First-principles data

| compound | symmetry | system | functional | mean atomic volume [Å^3/atom] | measured |
|---|---|---|---|---|---|
| In$_{6}$AlGaS$_{8}$ | #38 | - | MACE-MPA-0 (machine-learned potential) | 27 | - |
| SnO2 | P3221 | - | PET-OMAD-S (machine-learned potential) | 16 | SnO2 (P42/mnm): volume 11.91 Å³/atom (diffraction) |
| InGaTe$_{2}$ | #23 | ε$_{biax}$ = -2% in the (010) plane | MACE-MPA-0 (machine-learned potential) | 31 | - |
| aluminum tantalate (AlTaO$_{4}$) | #115 | under 2.5 GPa | SevenNet-l3i5 (machine-learned potential) | 10 | AlTaO4 (C2/m) at ambient pressure: volume 11.73 Å³/atom (diffraction) |
| TaNbS$_{5}$ | #38 | under 6 GPa | GGA-PBE | 23 | - |
| InGaAl2N4 | Cm | - | AM05 | 12 | - |
| SnSiC$_{2}$ | #186 | - | r2SCAN+D3(BJ) | 13 | - |
| 2H-silver | - | - | GGA-PBEsol | 17 | volume 17.81 Å³/atom (diffraction) |